Computed values

PET-OMat-S (machine-learned potential) predicts that Fe2Co2Si (R-3m, No. 166) has an E_form of -0.3 eV atom⁻¹.
DFT-r2SCAN predicts that NiGe (P213) has a DOS near EF (about ±0.2 eV) of 0.386 states/eV per atom.
DFT-PBEsol gives Hg2Zn4SeTe5 (P3m1) an E_form of -0.3 eV atom⁻¹.
MACE-MPA-0 (machine-learned potential) gives Mg3Pt4Ga (P4/mmm) an E_form of -0.8 eV atom⁻¹.
DFT-PBEsol gives CoAg2Al2 (R3m, No. 160) (spins alternating (0001) planes) a unit-cell edge length a of 2.811 Å, a unit-cell edge length c of 32.30 Å, a density ρ of 7.404 g cm⁻³ and a mean nearest-neighbour distance of 2.616 Å.
vdW-DF2 gives NaCdI3 (R-3, No. 148) (-2% biaxial strain in the (0001) plane) a hole eff. mass (directional harmonic avg.) of 1.053 m_0, a total energy per atom referenced to zero strain of 3.125 meV per atom and a mean in-plane stress (negative in compression) of -0.576 GPa.
MACE-MPA-0 (machine-learned potential) predicts that V3Cr4 (R-3, No. 148) has a lowest ω_opt(Γ) (< 0 if imaginary) of 200.6 1/cm.
DFT (LDA) predicts that Ga2AlAsP2 (C2221, No. 20) (remark: doubtful: it includes the strain energy of another functional's geometry) has an E_form of -0.4 eV atom⁻¹.
mBJ gives Y3GaO6 (Cmc21, No. 36) a lowest photon energy hν with α ≥ 10 μm⁻¹ of 6.467 eV, a reflectance at 589 nm of 9.075 %, a n(589 nm) of 1.862, an imaginary refractive index (589 nm) of 0.000, a n(193 nm) of 2.435 and an imaginary refractive index (193 nm) of 0.133.
DFT-r2SCAN predicts that SrCaS4 (C2/m, No. 12) has an average distance from the S site to its first coordination shell of 2.104 Å.
DFT-PBEsol gives MgHgCd2Te4 (R3m, No. 160) (on the lattice of MgHgZn2Te4) an effective mass of electrons of 0.06 m_0.
DFT-r2SCAN gives high-pressure clinoenstatite (MgSiO3) (C2/c) (+2% biaxial strain in the (100) plane) an optical transition energy (median) of 13.45 eV, a total energy per atom referenced to zero strain of 4.907 meV per atom and a mean in-plane stress (negative in compression) of 3.731 GPa.
SevenNet-0 (machine-learned potential) gives InB5P3As3 (Cm) a B0 of 117 GPa.
PBEsol+SOC gives Pt4CoAl5 (P4/mmm, No. 123) (+4.5% shear strain between [001] and [100]) a net magnetic moment μ of 0.1 Bohr magnetons per atom.
DFT-HSE06 predicts that CsSbTe2 (R3m, No. 160) (remark: doubtful) has a hole eff. mass (directional harmonic avg.) of 1.336 m_0.
Experiment gives unstrained Li3N (hexagonal alpha-Li3N, P6/mmm) a band gap of 2.18 eV (single crystal, optical measurement). GW (G0W0@PBE) predicts that Li3N (P6/mmm, No. 191) (-1% biaxial strain in the (0001) plane) has a theoretical band gap of 1.8 eV.
PET-OMat-S (machine-learned potential) gives AgCoI4 (C2, No. 5) an E_form of -0.3 eV atom⁻¹.
DFT-HSE06 predicts that Zn2SnAs3 (Cc, No. 9) has a theoretical band gap of 0.0 eV.
DFT-HSE06 gives Cd6S5Te (R3, No. 146) (at 4.5 GPa) a volumetric change of -6.844 %.
DFT-HSE06 predicts that NbW3C4 (Fmm2, No. 42) has an E_form of -0.2 eV atom⁻¹.
DFT-r2SCAN gives PbBi2HfO6 (R3) a hole eff. mass (directional harmonic avg.) of 0.944 m_0.
DFT (LDA) predicts that MoRh2Pt (Pmm2) has a cell volume per atom of 14 Å³ per atom.
PBEsol+DMFT predicts that CaRhP (P42/mmc, No. 131) has a largest local d moment surviving at long times in the paramagnet of 0.088 μB, a maximum instantaneous local moment of a d shell of 1.104 μB and a quasiparticle mass renormalization of 1.115.
DFT-r2SCAN gives Sb2AlNAs2 (P-3m1) an E_form of 0.3 eV atom⁻¹.
DFT-r2SCAN predicts that Hf4MgC2As (P-6m2, No. 187) (+0.8% uniaxial strain along [0001]) has a cell volume per atom of 17 Å³ per atom.
DFT-r2SCAN gives YScCO (P63mc, No. 186) a lowest photon energy hν with α ≥ 10 μm⁻¹ of 2.007 eV, a reflectance at 589 nm of 30.04 %, a n(589 nm) of 3.332, an imaginary refractive index (589 nm) of 0.532, a n(193 nm) of 2.132 and an imaginary refractive index (193 nm) of 1.206.
DFT-PBEsol predicts that Sn7S5Se2 (R-3m, No. 166) has a cell volume per atom of 24 Å³ per atom.
When Zr3O (R-3c) is measured, the volume is 17.83 Å³/atom (diffraction). DFT-r2SCAN predicts that Zr3O (R-3c, No. 167) has a cell volume per atom of 18 Å³ per atom.
MACE-MPA-0 (machine-learned potential) gives K5CuAs2 (R-3m, No. 166) a lowest ω_opt(Γ) (< 0 if imaginary) of 47.86 1/cm.
BEEF-vdW predicts that Sr4Au3Sb (I4/mmm, No. 139) has a cell volume per atom of 31 Å³ per atom.
MACE-MPA-0 (machine-learned potential) gives InBi2S4 (Pbam, No. 55) (remark: doubtful: it relaxed to a cell whose proportions differ from the given one's by over 8%) an E_form of -0.3 eV atom⁻¹.
DFT-HSE06 gives PdCu2Al3 (P4/mmm, No. 123) (-1.6% biaxial strain in the (001) plane) a theoretical band gap of 0.0 eV.